Calculated properties

Crystal; Space group; System; lab value; Functional; Remark; Result
Al6AsP5; Cm; +2% uniaxial strain along [001]; -; PBEsol; -; volume per atom 21.0 Å3/atom
Zr2Sc4FeAs2; Amm2; -; -; SevenNet-0 (machine-learned potential); doubtful: it relaxed to a cell whose proportions differ from the given one's by over 8%; lowest optical-branch frequency at the BZ center (negative for an imaginary mode) 88.29 1/cm
Ta2O5; C2/m; -2.25% biaxial strain in the (010) plane; unstrained Ta2O5 (Amm2): band gap = 4.0 eV (powder, diffuse reflectance); DD-RSH-CAM; -; computed E_g 6.19 eV
CoNi7Si2; I4/mmm; -; -; r²SCAN; not the ground state; largest local magnetic moment (spin contribution) 2.123 Bohr magnetons
ZrSnTe10; Amm2; at 6 GPa; -; MS-B86bl; -; average DOS within approximately ±0.4 eV of the Fermi level 0.387 states/eV per atom
Zn3SnPb2As3Sb3; Cm; -; -; PBEsol; -; formation energy per atom 0.04 eV atom⁻¹
Fe3GeO4; I-42m; on the lattice of Cu3GeO4; -; r²SCAN; -; "mean nearest-neighbour (NN) spacing 1.866 angstrom; mean distance d_avg of the 4 nearest atoms from the Fe site 2.041 angstrom"
CsRbAuBr4; Pmmm; -; -; MS-PBEl; -; average DOS within approximately ±0.2 eV of the Fermi level 0.461 states/eV per atom
Zr2CrWTa4C8; P-1; -3% biaxial strain in the (001) plane; -; r²SCAN; -; "average DOS within approximately ±0.4 eV of the Fermi level 0.273 states/eV per atom; spin polarisation in the vicinity of the Fermi level -4.06 %; largest local magnetic moment (spin contribution) 2.226 Bohr magnetons; energy relative to the unstrained structure 42.65 meV/atom; mean in-plane stress σ_∥ (positive = tensile) -21.04 GPa"
C6F4I2; P21/c; -; a = 6.219, b = 11.617, c = 5.788 Å (180 K, X-ray diffraction, on the paper's own axes); r2SCAN+D3(BJ); -; "unit cell dimension a 7.945 angstrom; unit-cell parameter b 5.978 angstrom; unit-cell parameter c 9.049 angstrom; theoretical density 3.157 g/cm3; mean nearest-neighbour (NN) spacing 1.466 angstrom; lattice angle β of the conventional cell 100.4 °"
Hf4Zr2CoBi2; Amm2; -; -; SCAN+rVV10; -; volume per atom 20.9 Å3/atom
Hf2SnS5Te; P3m1; +1.5% biaxial strain in the (0001) plane; -; r²SCAN; doubtful: the average over energy may be far from the value at the Fermi level itself, and can even change the other way; average DOS within approximately ±0.2 eV of the Fermi level 0.096 states/eV per atom